DFT results

Experiment gives unstrained InSe (P-6m2) a band gap of 1.31 eV (4 K, near-band-edge photoluminescence peak).
Task: estimate the evGW0@r²SCAN result for epsilon-InSe (P-6m2, #187) (+1.2% strain applied along the [11-20] axis).
Answer: theoretical direct band gap 1.358 eV

Task: estimate the PBEsol result for AlGa₃P₂As₂ (R3m, #160).
Answer: theoretical direct band gap 1.028 eV

Task: estimate the r²SCANh result for Cu₃POSe₃ (Cm, #8).
Answer: theoretical direct band gap 1.384 eV

Q: What does mBEEF give for In2Al2PSb3 (R3m) (on the lattice of In2Ga2PSb3) (remark: doubtful: the gap is so narrow that the bands may be crossed or inverted)?
A: The theoretical direct band gap is 0.049 eV.